With DFT (r2SCAN), we obtain for beta-vanadium pentoxide a calculated direct gap E_g^dir of 2.11 eV. Experiment gives V2O5 (Pmmn) a smallest direct gap of 2.3 eV (powder, diffuse reflectance).